crystal	space group	case	functional	remark	result	observed
Ga2NP	#160	(11-20)-oriented surface, 3.5 Å slab	DFT (PBEsol)	-	calculated bandgap energy 2.39 eV	-
Pt3Se4Te2	#156	-	DFT-LDA	doubtful: it includes the strain energy of another functional's geometry	formation energy from the elements -0.40 eV atom⁻¹	-
akimotoite (magnesium metasilicate)	#148	-	DFT (PBE)	-	orientationally averaged electronic relative permittivity εr,∞ 3.152; static refractive index n(0) averaged over directions 1.776; birefringence Δn (ne − no) -0.037	MgSiO3 (Pbca): electronic permittivity = 2.69 (along b, 60 K, polarised infrared reflectance); MgSiO3 (clinoenstatite): refractive index = 1.654 (at 589 nm, single listed index); MgSiO3 (enstatite, Pbca): size of the birefringence = 0.01 (at 589 nm)
SnTiS2Se2	#10	ultrathin sheet, 2-layer stack	PBE+D3(BJ)	-	total density of states (TDOS) at EF 0.239 states/eV per atom	-